First-principles data

With GGA-PBEsol, we obtain for Sb4 Ti3 (#139) a volume of 20 Å³/atom.
With r²SCAN, we obtain for trimanganese silicide (#194) (120° spin configuration) (remark: doubtful) a volume of 13 Å³/atom. Experimentally, Mn3Si (Fm-3m) has a volume of 11.71 Å³/atom (diffraction).